crystal & symmetry & case & method & remark & result & observed \\
\hline
Sc$_2$TiN$_2$ & R$\bar{3}$m, #166 & - & DFT-LDA & - & average DOS within approximately ±0.2 eV of the Fermi level 0.413 states/eV per atom & - \\
HfNi & P4/nmm, #129 & - & GGA-PBEsol & without LO-TO splitting & highest-frequency Γ mode without LO–TO splitting 184 cm^-1 & - \\
In$_3$AuAs$_4$ & I$\bar{4}$2m, #121 & - & PET-OMAD-S (machine-learned potential) & - & elastic constant C$_{44}$ 8.72 GPa; VRH Poisson's ratio 0.445; longitudinal wave velocity of the polycrystalline aggregate 3.200 km/s; shear sound speed (polycrystalline) 1.008 km/s; Debye temperature (elastic) 113.8 K & - \\
Sc$_4$La & I4/m, #87 & - & GGA-PBEsol & without LO-TO splitting & highest-frequency Γ mode without LO–TO splitting 184 cm^-1 & - \\
ZrTaFe$_2$ & P4/mmm, #123 & keeping the ZrTaRu$_2$ lattice & SevenNet-0 (machine-learned potential) & - & lowest optical phonon frequency at Γ (imaginary shown as negative) 58.74 cm^-1 & - \\
Pt (platinum) & I4/mmm, #139 & - & vdW-DF3-opt1 & - & volume 15.4 A^3/atom & Pt (Fm-3m): volume 15.09 Å³/atom (diffraction) \\
In$_2$GaAlSb$_4$ & I$\bar{4}$2m, #121 & - & r2SCAN meta-GGA & without LO-TO splitting & highest-frequency Γ mode without LO–TO splitting 292 cm^-1 & - \\
Cd$_2$Mg$_3$ZnO$_6$ & P1, #1 & - & MACE-MPA-0 (machine-learned potential) & - & volume 13.7 A^3/atom & - \\